Simulation summary

crystal; space group; system; functional; remark; volume [Å³ per atom]; experiment
HfV; P-6m2; -; DFT (PBEsol); -; 17.7; -
ordered Zn0.5Cd0.5Ni2O4; F-43m; no spin; PW91+U; -; 10.3; -
ZnSiO3; Cm; -1% biaxial strain in the (001) plane; rigid-ion Morse (force field); -; 9.9; unstrained ZnSiO3 (C2/c): volume = 11.05 Å³/atom (diffraction)
SnSi11; Cm; -2.25% uniaxial strain along [001]; PET-OMAD-S (machine-learned potential); -; 20.8; -
ordered PbS0.5Se0.5; P3m1; -; LDA+U; doubtful; 32.2; -
LaNi2Ge2; I4/mmm; -; PET-OMat-S (machine-learned potential); -; 17.5; -
MgMn; Pm-3m; -; WC; not the ground state; 15.6; -
SiGe; Pmm2; -; Tersoff (force field); -; 21.3; -
MgZn5O6; Cm; -2.4% uniaxial strain along [100]; DFT (PBE); -; 12.2; -
ordered HfTa0.5Nb0.5C2; C2/m; -; DFT (PBE); -; 11.8; -
TaWCr2P4; Amm2; -; optB88-vdW; -; 14.0; -
Ta2WMoSi8; Cmm2; -2% biaxial strain in the (100) plane; DFT (PBE); -; 13.7; -